DFT results

- AlMn5B6 in P21/m: r²SCAN mass per unit volume 6.00 g/cm^3, formation energy with respect to competing phases 51 meV per atom, cohesive energy E_c 5.10 eV atom⁻¹, D(E_F) 0.34 per eV per atom
- ThLiB4C4 in P4/mnc: r²SCAN formation energy from the elements -0.30 eV atom⁻¹
- GaNiGe in Cmce: r²SCAN average volume per atom 14.4 Å3/atom
- WSi2 in C2/m: r²SCAN weighted surface energy of the Wulff shape 2.02 J m⁻², Wulff area fraction of the main facet family 23 %, flatness of the crystal's equilibrium form 1.13, elongation of the equilibrium morphology 1.03, equilibrium morphology sphericity 0.92, formation energy of a 5 nm nanoparticle 0.032 eV atom⁻¹
- Sr4SbTe2Br in I4/mmm: r2SCAN+rVV10 mass per unit volume 4.61 g/cm^3, formation energy with respect to competing phases 10 meV per atom, cohesive energy E_c 4.02 eV atom⁻¹
- LaGdO3 in Pnma: an estimate of Ce³⁺'s light (PBEsol ΔSCF and a learned potential's force constants, scaled to measurement) estimated Ce³⁺ 5d→4f emission energy 3.43 eV
- V2InC in P63/mmc: r²SCAN average volume per atom 13.2 Å3/atom
- RuZrB in Pmma, (210) surface plane: r²SCAN E_surf 2.85 J m⁻²
- YSnO2F in P4/nmm: r²SCAN K_0 58 GPa
- Sn2Zr in Cmcm, (101) surface plane: r²SCAN workfunction 4.11 eV
- H9O49PbFe5S12 in P1: r2SCAN+U+rVV10 (remark: the magnetic order is undecided) maximum local magnetic moment 4.05 μ_B, μ_0M_s 0.06 T, FM stabilisation energy against the most favourable competing order -4 meV per magnetic atom
- ZrYF7 in P21: r²SCAN net spin moment 0.00 μ_B/atom
- GaNiFe4 in C2/m: r²SCAN maximum local magnetic moment 2.78 μ_B, μ_0M_s 1.81 T, Fermi-level spin polarization magnitude 49 %, FM stabilisation energy against the most favourable competing order 104 meV per magnetic atom
- PtNiV in Ama2, (113) surface plane: r²SCAN E_surf 2.42 J m⁻²
- AlGa4ZnIr6 in Immm, (001) surface plane: r²SCAN adsorption energy of intact H2O (r²SCAN) -0.27 eV
- La2AsO2 in P-3m1: r²SCAN modulus of rigidity 32 GPa, E 87 GPa
- NbKCs2F6 in I4/mmm: a learned potential, on slabs that it relaxed and DFT didn't Wulff-averaged surface energy from slabs optimized by a machine learning interatomic potential without DFT relaxation 0.39 J m⁻², surface area share of the dominant form in the equilibrium morphology (slabs relaxed by ML potential, not DFT) 37 %, flatness of the Wulff polyhedron based on surface slabs relaxed only with a machine-learned force field 1, equilibrium morphology elongation (slabs optimised with an ML potential, not with DFT) 1.06, Wulff shape sphericity (MLIP-relaxed slabs, no DFT relaxation) 0.95
- Tc4Ti6BaGe2 in P4/mmm: a learned potential, on a structure that the potential relaxed and DFT didn't mean atomic volume of the structure optimised with a machine-learned potential and not with DFT 18.39 Å3/atom, MLIP formation energy (MLIP-relaxed structure, no DFT relaxation) -0.498 eV atom⁻¹, machine-learned force field energy above the hull of competing phases (MLFF-optimised geometry, not optimised by DFT) 54 meV per atom
- B33 nitinol in Cmcm, neutral Ni monovacancy: r2SCAN with the RPA's correction energy to create a vacancy of the most electronegative constituent (RPA-corrected) 2.07 eV
- HfICl2 in Pmmn: r2SCAN+rVV10 computed electronic band gap 0.28 eV
- BeZnO2 in I-42d: QSGW with the vertex vertex-corrected QSGW band gap 6.20 eV, minimum vertical gap E_g,dir at the vertex-corrected QSGW level 6.20 eV
- Ta3Sm2NdO12 in C2/c, (010) surface plane, against: SiC: r²SCAN (remark: 4f levels left out) ionization potential (semilocal DFT) 7.52 eV, χ (semilocal DFT) 2.93 eV
- TiTaVIr3Ge2Bi in Cm, (30-1) surface plane: r²SCAN (remark: may be polar) E_surf 1.81 J m⁻²
- Na8Ba3SrMg4(PO4)8 in P-3: r²SCAN modulus of rigidity 52 GPa, E 131 GPa
- Nb6LiO12 in C2/c: r2SCANh mass per unit volume 5.88 g/cm^3, formation energy with respect to competing phases 72 meV per atom
- Li3BiSn2O8 in P43212, (001) surface: the study of adsorption in HSE06+D4 (starting from r2SCAN's structures) HSE06+D4 adsorption energy of hydrogen -2.50 eV
- tantalum pentoxide (Ta2O5) in Cmmm: r2SCAN+rVV10 net spin moment 0.00 μ_B/atom
- Sc4EuO6 in Cmcm, (023) surface plane: r²SCAN workfunction 3.10 eV
- ordered Ba0.5Sr0.5TiO3 in R3m: r²SCAN average volume per atom 12.5 Å3/atom
- Sr2HfZrO6 in P21/c: HSE06 formation energy from the elements -3.44 eV atom⁻¹
- Ge2SiN4 in Imma: r²SCAN net spin moment 0.00 μ_B/atom
- Zn4Ni7Te2 in P4mm: r²SCAN average volume per atom 13.7 Å3/atom